Computed values

As measured, CsPbCl3 (Pm-3m) has a bulk modulus of 20.5 GPa (cubic perovskite, single crystal, 323 K, adiabatic, Hill average from single-crystal elastic constants, ultrasonic pulse). At the r2SCAN+D3 level, cubic CsPbCl3 in Pm-3m shows a K0 of 26 GPa.

At the r2SCAN level, Sn₄As₃ in R3̄m, #166 shows an E_f of -0.05 eV per atom.

As measured, Rb4Ge(P2Se6)2 (Pca21) has a volume of 30.18 Å³/atom (293 K, diffraction). According to AM05, Rb₄Ge(P₂Se₆)₂ in Pca2₁, #29 (remark: it relaxed far from the starting structure) has a mean atomic volume of 32.6 Å³ per atom.

At the PBE+D3 level, cubic CdIn₂S₄ shows an E_f of -0.66 eV per atom.

According to HSE06+D3, Ca₄PrO(BO₃)₃ in Cm, #8 has an E_f of -3.14 eV per atom.

In experiments on BiOCl (P4/nmm), the band gap is 3.46 eV (experimental value quoted from Springer Materials). According to PBE0, tetragonal BiOCl in P4/nmm (on the r2SCAN+rVV10 structure) has a theoretical Eg of 4.27 eV.

When CoPt3 (Pm-3m) is measured, the C11 is 297 GPa (L12 ordered (Cu3Au type), single crystal, 300 K, inelastic neutron scattering). At the optB86b-vdW level, L12 CoPt₃ shows a shear modulus of a randomly oriented polycrystal of 97.6 GPa, an isotropic Young's modulus of 256 GPa, a polycrystalline Poisson's ratio ν of 0.312, a C11 of 320 GPa, a C12 of 180 GPa and a C13 of 180 GPa.

When BiTeCl (P63mc) is measured, a = 4.241 Å. At the LDA level, BiTeCl in P6₃mc, #186 shows an a-axis lattice constant of 4.202 Å and a unit-cell edge length c of 12.100 Å.